Cd2P6O17 (P21/c): theory against experiment

Volume
- calculated, r²SCAN+rVV10: 13.79 Å³/atom
- calculated, DFT-r2SCAN: 14.22 Å³/atom
- lab: 14.00 Å³/atom (diffraction)